DFT results

crystal; space group; system; functional; remark; result; experiment
CrB-type yttrium monosilicide; -; under biaxial strain of +1.5% in the (100) plane; DFT-PBEsol; -; lowest zone-center optical phonon frequency (negative if imaginary) 149.4 cm⁻¹; -
HfAu2Cu; P4/mmm; -; DFT-r2SCAN; -; E_f -0.3 eV/atom; -
BaSr2CaO4; Cmmm; under biaxial strain of -2.4% in the (001) plane; DFT (LDA); -; V/N 16 Å³ per atom; -
SbAlSe3; R3m; -; optB86b-vdW; without LO-TO splitting; ω_max(Γ) 317 cm⁻¹; -
YPd2Al; P63/mmc; -; DFT-HSE06; -; V/N 19 Å³ per atom; -
Cs2KNaOI2; Immm; under biaxial strain of -2.4% in the (001) plane; DFT-HSE06; -; calculated electronic band gap 2.9 eV; -
GeFBr; C2/m; -; DD-RSH-CAM; -; calculated Eg^dir 4.715 eV; -
NiZrO3; R-3; -; rigid-ion Morse (force field); -; V/N 12 Å³ per atom; -
Mn3PdAs; P-4m2; -; DFT-r2SCAN; -; "density of states within about 0.4 eV of the Fermi energy 0.371 states/eV per atom; highest phonon frequency at q = 0 for the cell used in the calculation 292.3 cm⁻¹; maximum local spin moment 4.225 μ_B"; -
Hf2Ge2SeS; P4mm; -; N12; -; "stiffness matrix element C44 87.34 GPa; Poisson's ratio (Voigt–Reuss–Hill average) 0.235; polycrystalline P-wave velocity 4.990 km s⁻¹; polycrystalline shear wave velocity 2.938 km s⁻¹; elastic Debye temperature θD 375.4 K"; -
CdZn3O4; R-3m; -; MACE-MPA-0+D3(BJ) (machine-learned potential); -; E_f -1.4 eV/atom; -
NbTaW2Mo4; P4/mmm; -; rSCAN; doubtful: it includes the strain energy of another functional's geometry; E_f -0.1 eV/atom; -
BeCdHgTe3; P3m1; -; PET-OMat-S (machine-learned potential); without LO-TO splitting; ω_max(Γ) 453 cm⁻¹; -
LiAgGa2Se4; I-4; -; DFT-HSE06; -; calculated Eg^dir 2.317 eV; Li0.5Ag0.5GaSe2 (alloy, I-42d): band gap = 2.2 eV
YCuSe2; R-3m; -; DFT-r2SCAN; -; calculated electronic band gap 1.8 eV; -
Cs2NaCdF6; Fm-3m; under biaxial strain of +1.2% in the (001) plane; rSCAN; -; density of states within about 0.2 eV of the Fermi energy 0.873 states/eV per atom; -